{"formula": "Mg2SnSiP4", "sg": "I-4, no. 82", "xc": "r2SCAN+rVV10", "volume per atom [Å³/atom]": 22.7}
{"formula": "Ta16InSe7", "sg": "P4mm, no. 99", "xc": "r2SCAN+rVV10", "volume per atom [Å³/atom]": 18.6}
{"formula": "Be3Ge2SiAs6", "sg": "Fdd2, no. 43", "xc": "DFT (r2SCAN)", "volume per atom [Å³/atom]": 19.5}
{"formula": "PbO2", "sg": "P-1, no. 2", "experiment": "PbO2 (P42/mnm): volume = 13.87 Å³/atom (diffraction)", "xc": "DFT (r2SCAN)", "volume per atom [Å³/atom]": 15.4}
{"formula": "Ba3LaH9", "sg": "P3m1, no. 156", "xc": "DFT (r2SCAN)", "volume per atom [Å³/atom]": 17.7}
{"formula": "Hf2BC", "sg": "Cmcm, no. 63", "xc": "DFT (r2SCAN)", "volume per atom [Å³/atom]": 12.8}
{"formula": "Cu3MoAsSe3", "sg": "Pma2, no. 28", "xc": "DFT (r2SCAN)", "volume per atom [Å³/atom]": 21.8}
{"formula": "BaSr2Mg2Cu2As2P2", "sg": "P-3", "xc": "hybrid DFT (HSE06)", "volume per atom [Å³/atom]": 23.5}
{"formula": "rock salt NaF", "sg": "Fm-3m, no. 225", "experiment": "volume = 12.49 Å³/atom (341 K, diffraction)", "xc": "r2SCAN+rVV10", "volume per atom [Å³/atom]": 11.9}
{"formula": "V3C", "sg": "Cmcm, no. 63", "xc": "DFT (r2SCAN)", "volume per atom [Å³/atom]": 10.7}
{"formula": "SrLaPrCo2ThO8", "sg": "Pma2, no. 28", "xc": "hybrid DFT (HSE06)", "volume per atom [Å³/atom]": 14.0}
{"formula": "Ti7C6", "sg": "R-3m, no. 166", "xc": "DFT (r2SCAN)", "volume per atom [Å³/atom]": 10.9}
{"formula": "W4TeS7", "sg": "R3m, no. 160", "xc": "r2SCAN+D4", "volume per atom [Å³/atom]": 19.5}
{"formula": "CaMg2As2", "sg": "P-3m1, no. 164", "experiment": "volume = 23.26 Å³/atom (diffraction)", "xc": "DFT (r2SCAN)", "volume per atom [Å³/atom]": 23.3}
{"formula": "brownmillerite Sr2Fe2O5", "sg": "Ima2, no. 46", "experiment": "volume = 13.57 Å³/atom (diffraction)", "xc": "r2SCAN+U", "volume per atom [Å³/atom]": 13.6}
{"formula": "Ga17O21N3", "sg": "Cm", "xc": "r2SCAN+rVV10", "volume per atom [Å³/atom]": 10.2}
{"formula": "Y5AlSi6O21", "sg": "P1, no. 1", "xc": "PBE0", "volume per atom [Å³/atom]": 12.2}
{"formula": "NdGeC6", "sg": "P6/mmm", "xc": "r2SCAN+D4", "volume per atom [Å³/atom]": 12.0}
{"formula": "Si4O7S2", "sg": "C2", "xc": "DFT (r2SCAN)", "volume per atom [Å³/atom]": 16.5}
{"formula": "Ti3N2", "sg": "Fddd, no. 70", "xc": "DFT (r2SCAN)", "volume per atom [Å³/atom]": 11.3}
{"formula": "Li3Mg5Ti14Si2O32", "sg": "P1, no. 1", "xc": "r2SCAN+U", "volume per atom [Å³/atom]": 10.8}
{"formula": "V4Rh16Zn19Ge", "sg": "Pm, no. 6", "xc": "DFT (r2SCAN)", "volume per atom [Å³/atom]": 13.4}
{"formula": "Cs2K2MgIn2As4", "sg": "Pccm", "xc": "r2SCAN+rVV10", "volume per atom [Å³/atom]": 32.8}
{"formula": "RaPb2TeSe2", "sg": "Cmcm", "xc": "r2SCAN+rVV10", "volume per atom [Å³/atom]": 33.6}
{"formula": "LaAlN2", "sg": "Pmmn, no. 59", "case": "treated as non-magnetic", "xc": "r2SCAN+rVV10", "volume per atom [Å³/atom]": 13.1}
{"formula": "Cu2NiTi3O8", "sg": "P4332", "xc": "r2SCAN+U", "volume per atom [Å³/atom]": 10.7}
{"formula": "PbMgTeO6", "sg": "P42nm, no. 102", "xc": "DFT (r2SCAN)", "volume per atom [Å³/atom]": 12.0}
{"formula": "SrGa2Se4", "sg": "Cccm, no. 66", "xc": "r2SCAN+rVV10", "volume per atom [Å³/atom]": 26.5}
{"formula": "Li2Mg2Hg3Al2S9", "sg": "Cm, no. 8", "xc": "r2SCAN+rVV10", "volume per atom [Å³/atom]": 22.0}
{"formula": "Sr4PdSe3", "sg": "P-6m2, no. 187", "xc": "r2SCAN+rVV10", "volume per atom [Å³/atom]": 30.1}
{"formula": "Cu4Mg7InAl4Se16", "sg": "P-4, no. 81", "xc": "DFT (r2SCAN)", "volume per atom [Å³/atom]": 24.3}
{"formula": "RuSi2", "sg": "I4/mmm", "xc": "DFT (r2SCAN)", "volume per atom [Å³/atom]": 14.8}